Simulation summary

BaSrNF in R3m, rhombohedral / DFT-r2SCAN (remark: doubtful) / electron effective mass 0.38 m_0
ZnC4H4Se4 in C2, monoclinic / r²SCAN+D3(BJ)-ATM / calculated band gap 2.05 eV
BaCaPF in P4/nmm, tetragonal / SevenNet-l3i5+D3(BJ) (machine-learned potential) / isotropic shear modulus μ (Hill approximation) 18.26 GPa / E_VRH 46.79 GPa / elastic stiffness constant C11 78.23 GPa / elastic stiffness constant C12 7.13 GPa / elastic stiffness constant C13 23.11 GPa / elastic stiffness constant C33 57.80 GPa
Ga4SiGeSe2 in I-4 / HISS / cell volume per atom 23.2 A^3/atom
ZrTa3Ge2 in I4mm, tetragonal / DFT (LDA) / calculated band gap 0.00 eV
CdZn2SeTe2 in Imm2, orthorhombic / Stillinger-Weber (force field) / cell volume per atom 28.1 A^3/atom
delafossite CuGaO2 in R-3m / DFT-r2SCAN / a 2.966 Å / cell length c 17.15 Å / theoretical density 6.302 g/cm3 / mean NN distance 1.884 Å / mean bond length at the Cu site for 2-fold coordination 1.850 Å; vs experiment: a = 2.97, c = 17.17 Å (3-layer polytype, powder), density = 6.034 g/cm³ (X-ray)
Cu2GeS3 in Imm2, orthorhombic, on the lattice of Cu2GeSe3 / DFT-PBEsol / mean density of states in a window of roughly ±0.2 eV centred on EF 0.185 states/eV per atom
HgP2 in Pna21, orthorhombic, +1.5% uniaxial strain along [001], other dimensions held / DFT-r2SCAN / ε(0) 15.9
ScAlGa in I4/mmm, tetragonal / DFT-PBEsol / minimum optical phonon frequency ω_min at the Γ point (imaginary modes negative) 101.1 cm^-1 / phonon-limited basal-plane resistivity at 300 K 17.07 micro-ohm cm / phonon-limited resistivity along the c axis at 300 K 19.45 micro-ohm cm / dimensionless electron–phonon coupling λel-ph 0.277 / mean free path of electrons at 300 K 8.555 nm
MoSbF6 in R-3, rhombohedral / DFT-PBEsol / ΔEf -2.18 eV atom⁻¹
FeAl2Si in P63/mmc / DFT-r2SCAN (remark: without LO-TO splitting) / top zone-centre optical mode 422 cm^-1
CrB-type YSi in Cmcm / PET-OMat-S (machine-learned potential) / minimum optical phonon frequency ω_min at the Γ point (imaginary modes negative) 141.7 cm^-1
BaAsO3 in Fm-3m, cubic / DFT-r2SCAN (remark: without LO-TO splitting) / top zone-centre optical mode 580 cm^-1
CoPt2Cu in Pmmm, orthorhombic / DFT (LDA) / mean density of states in a window of roughly ±0.2 eV centred on EF 0.944 states/eV per atom / avg. Fermi velocity vF 3.331 10⁵ m/s / spin polarization near the Fermi level -49.85 % / largest local spin magnetic moment μ_spin 1.813 Bohr magnetons
Y2S3 in R-3 / MACE-MPA-0 (machine-learned potential) / cell volume per atom 26.8 A^3/atom; vs experiment: Y2S3 (P21/m): volume = 23.57 Å³/atom (293 K, diffraction)
CsMgCl3 in Pm-3m, on the lattice of CsCdCl3 / G0W0+BSE / real part of the complex refractive index at 589 nm with excitonic effects 1.701
CaMg7O8 in P3m1 / optB88-vdW / cell volume per atom 12.8 A^3/atom
AgCuZnSiTeSe3 in P1, triclinic / DFT-PBEsol / ΔEf -0.28 eV atom⁻¹
AlCo6P4 in P-6m2, hexagonal / DFT-PBEsol (remark: without LO-TO splitting) / top zone-centre optical mode 476 cm^-1
Cs2Na2Mg4As3P in I4mm, tetragonal / DFT-r2SCAN (remark: without LO-TO splitting) / top zone-centre optical mode 360 cm^-1
Ga2Al2As3Sb in C2, monoclinic, -2% biaxial strain in the (001) plane / mBEEF / cell volume per atom 23.7 A^3/atom
MgZnO2 in Cmmm, orthorhombic, +1.5% biaxial strain in the (001) plane, other dimensions held / WC / calculated band gap 1.92 eV; vs experiment: Mg0.5Zn0.5O (alloy): band gap = 4.5 eV (film)
VIr7 in Fm-3m, cubic / BEEF-vdW / calculated band gap 0.00 eV